Computed values

crystal, space group, system, functional, remark, result, experimental value
hexagonal Li3Bi, P63/mmc, "Se-for-Bi substitution (SeBi), 1 out of 6", revPBE+D3(BJ), doubtful: it includes the strain energy of another functional's geometry, energy of substitution -0.86 eV, -
monoclinic CdAl2Se4, C2, -, PET-OMAD-S (machine-learned potential), -, V/N 25.3 Å³ per atom, CdAl2Se4 (I-4): volume = 25.20 Å³/atom (diffraction)
rhombohedral LiOsO3, R-3c, -, PBEsol, -, "near-Fermi-level density of states (DOS, window half-width ≈ 0.4 eV) 0.542 states/eV per atom", -
FeB, Pnma, -, LDA, -, "near-Fermi-level density of states (DOS, window half-width ≈ 0.2 eV) 0.802 states/eV per atom; spin polarization near EF -73.05 %; largest local magnetic moment (spin contribution) 1.234 Bohr magnetons", "ordered moment = 1.1 μB (for Fe, 4 K, magnetisation)"
lithium niobite (LiNbO2), -, -, r2SCAN, -, V/N 9.5 Å³ per atom, volume = 9.66 Å³/atom (diffraction)
Ti3WCu4, I4mm, -, EAM (force field), -, arithmetic mean of the Voigt and Reuss shear moduli 47.28 GPa; Hill-averaged Young's modulus 126.5 GPa; highest Γ-point phonon frequency of the simulation cell 284.8 cm-1, -
orthorhombic SnGeO4, Cmmm, "neutral Sn vacancy defect (VSn), supercell of 24 atoms", AM05, -, total spin magnetic moment of the cell 3.926 Bohr magnetons; largest local magnetic moment (spin contribution) 0.769 Bohr magnetons, -
FeNi2, I4/mmm, -, PBEsol, -, bulk modulus K 210 GPa, -
delafossite CuInO2, R-3m, -, PBE, -, V/N 14.3 Å³ per atom, volume = 13.60 Å³/atom (diffraction)
tetragonal ZnTe, I-4m2, "neutral Te-on-Zn antisite defect (TeZn), (001)-oriented, in-plane biaxial strain of -1%, supercell size 32 atoms", PBE, -, average nearest-neighbor outward relaxation at the defect site 0.300 Å; maximum host-atom displacement 0.429 Å, -
rhombohedral InSbSeTe2, R3m, "2D sheet, N = 2 layers", LDA, doubtful, IP 4.67 eV, -
Bi2Sb2SeTe5, -, "neutral Te vacancy defect (VTe) (site 3 of 5) in a sheet, supercell of 20 atoms", PBEsol, doubtful, total spin magnetic moment of the cell 0.212 Bohr magnetons; largest local magnetic moment (spin contribution) 0.026 Bohr magnetons, -